galena (lead(II) sulfide); DFT-PBE; volume: 26.9 Å³/atom; vs experimental value: volume 25.86 Å³/atom (120 K, diffraction)
ScInN$_2$ [R$\bar{3}$m]; DFT-PBEsol; bulk modulus: 193 GPa
TiTa$_2$W$_3$ [P2/m], +1.2% biaxial strain in the (100) plane; DFT (LDA); density of states within about 0.2 eV of the Fermi level: 1.032 states/eV per atom
indium (In) [R$\bar{3}$m]; SevenNet-l3i5 (machine-learned potential) (remark: doubtful: it relaxed to a cell whose proportions differ from the given one's by over 8%); energy relative to the bcc structure: -8.27 meV/atom
Pb4C3Ge [Amm2]; DFT-PBEsol; energy of formation: 1.31 eV/atom
Na$_3$SeS$_2$ [P4/mmm]; MACE-MPA-0 (machine-learned potential); energy of formation: -0.61 eV/atom
NbAg [P4/mmm], +1.5% biaxial strain in the (001) plane; DFT-PBEsol; lattice constant a: 2.783 Å; lattice constant c: 4.380 Å; density: 9.824 g/cm³; mean distance to the nearest neighbour: 2.783 Å; shortest distance from Ag to its first shell of neighbours: 2.783 Å; longest distance from Ag to its first shell of neighbours: 2.945 Å
AuTlTe2 [I-4m2], -2.25% biaxial strain in the (001) plane, other dimensions held; DFT-r2SCAN; lowest optical phonon at the zone centre (negative if imaginary): 38.17 cm⁻¹
Cu2Mn2AsSb [P4mm]; DFT-PBEsol (remark: not the ground state); energy of formation: 0.11 eV/atom
Li2HCl [R-3m], +3% uniaxial strain along [1-100], other dimensions held; DFT-PBEsol; static permittivity: 20.5
TiCrC [R3m]; MACE-MPA-0 (machine-learned potential) (remark: without LO-TO splitting); top optical phonon: 519 cm-1
PdAu$_4$ [C2/m], -1.5% biaxial strain in the (010) plane; DFT-PBEsol (remark: doubtful: the k-mesh, or the interpolation on it, may be too coarse); density of states within about 0.2 eV of the Fermi level: 0.295 states/eV per atom
V$_2$Ir$_3$Cu$_3$ [P$\bar{4}$m2], at 5 GPa; PW91; density of states within about 0.2 eV of the Fermi level: 0.966 states/eV per atom; spin polarisation near the Fermi level: 20.63 %; largest spin moment on one atom: 0.561 μB
Cu$_2$Cl$_3$ [R$\bar{3}$c]; DFT-PBEsol (remark: doubtful: it includes the strain energy of another functional's geometry); energy of formation: -0.49 eV/atom
MnNiAs$_2$ [P$\bar{3}$m1]; MACE-MPA-0 (machine-learned potential) (remark: not the ground state; doubtful: it relaxed to a cell whose proportions differ from the given one's by over 8%); energy of formation: -0.26 eV/atom
Sc2InAlN4 [P2/m]; PET-OMat-S (machine-learned potential); energy of formation: -1.12 eV/atom
cubic SrTiO3 [Pm-3m], +1.5% biaxial strain in the (001) plane; DFT-PBE; energy relative to the unstrained cell: 5.406 meV/atom; mean in-plane stress, positive in tension: 4.845 GPa
hexagonal close-packed titanium, +1.5% uniaxial strain along [1-100], other dimensions held; PET-OMAD-S (machine-learned potential) (remark: without LO-TO splitting); top optical phonon: 214 cm-1
Ba$_2$ZrTiO$_6$ [P4/mmm], +1.5% biaxial strain in the (001) plane, other dimensions held; DFT-PBE; calculated band gap: 2.15 eV; vs experimental value: unstrained Ba2ZrTiO6 (alloy, Pm-3m): band gap 3.3 eV (diffuse reflectance)
HfZr$_3$O$_8$ [Amm2]; DFT-PBE (remark: doubtful: it includes the strain energy of another functional's geometry); energy of formation: -3.44 eV/atom
B2 ruthenium aluminide [Pm$\bar{3}$m]; DFT-PBE (remark: without LO-TO splitting); top optical phonon: 309 cm-1
Cu$_2$GaAlTe$_4$ [I$\bar{4}$]; DFT (LDA) (remark: doubtful: it includes the strain energy of another functional's geometry); energy of formation: -0.25 eV/atom
MgZnTe$_2$ [P4/mmm]; SevenNet-0 (machine-learned potential); elastic constant C44: 22.15 GPa; Poisson's ratio (Hill average): 0.326; longitudinal speed of sound in a polycrystal: 3.989 km/s; transverse speed of sound in a polycrystal: 2.026 km/s; elastic Debye temperature: 229.7 K
2H-tungsten diselenide [P6$_3$/mmc]; rev-vdW-DF2; density: 9.171 g/cm³; mean distance to the nearest neighbour: 2.546 Å; lattice constant a: 3.303 Å; lattice constant c: 13.10 Å; mean distance from the Se site to its 3 nearest neighbours: 2.546 Å; vs experimental value: density 9.4 g/cm³ (2H), a = 3.286 Å (2H)
Dy$_4$Fe$_{13}$B$_4$ [Cmmm]; DFT-PBE; energy of formation: -0.01 eV/atom
Pb$_2$MnS$_3$ [C2/m], +0.8% biaxial strain in the (100) plane; DFT-PBEsol; longest distance from S to its first shell of neighbours: 2.959 Å; strain normal to the (100) plane: -0.903 %
tantalum (Ta) [Im$\bar{3}$m]; DFT-PBE; density of states within about 0.2 eV of the Fermi level: 1.351 states/eV per atom; mean Fermi velocity: 5.885 10⁵ m/s; shear modulus (Hill average): 65.37 GPa; Young's modulus (Hill average): 176.5 GPa; elastic constant C11: 265.6 GPa; elastic constant C12: 161.9 GPa; vs experimental value: shear modulus 70 GPa, Young's modulus 185 GPa (bcc, 293 K), C11 261 GPa (bcc, single crystal, 300 K, adiabatic), C12 158 GPa (bcc, single crystal)
AlBN$_2$ [R3m], +1% uniaxial strain along [0001]; PET-MAD-S 1.6+D3(BJ) (machine-learned potential); volume: 8.2 Å³/atom
WNb2Mo3Co7 [R3m], +1.5% biaxial strain in the (11-20) plane; DFT-r2SCAN (remark: doubtful); energy relative to the unstrained cell: 6.996 meV/atom; mean in-plane stress, positive in tension: 5.377 GPa
NbHfO₄ [C2/m]; DFT-r2SCAN (remark: doubtful); hole mass (harmonic mean over directions): 1.974 m_e
Ga$_4$AlSb$_5$ [R3m]; PET-MAD-S 1.6 (machine-learned potential); energy of formation: -0.24 eV/atom
Na$_4$BaS$_2$I$_2$ [P4/mmm]; PW91; calculated band gap: 2.04 eV